Crystal	Space group	Case	Method	Remark	Result	experiment
Re2STe3	#2	2D form, 2 ML	r2SCAN+D3(BJ)	-	conduction-band effective mass 1.45 m_0	-
Ga2Al2TeSeS2	Pm	-	MS-PBEl	doubtful: it includes the strain energy of another functional's geometry	energy relative to the composition-weighted average of GaAlTeS and GaAlSeS in their P3m1 forms 0.936 meV/atom	-
Be2Zn4SeTe5	#8	neutral Se_Te (site 2 of 5), 36-atom cell, chemical potentials of the pure elements	PET-OMAD-S (machine-learned potential)	-	energy of formation -0.63 eV	-
rutile-type silicon dioxide	-	vanadium on the silicon site, sublattice concentration 1/16	hybrid DFT (HSE06)	-	calculated width of the largest electronic gap close to E_F 3.291 eV; calculated energy of the lowest unoccupied state relative to the highest occupied state 3.291 eV; total spin magnetic moment of the cell 1 Bohr magnetons; maximum local spin moment 0.856 Bohr magnetons	undoped SiO2 (P42/mnm): optical gap 8.75 eV (single crystal, 290 K, optical absorption threshold)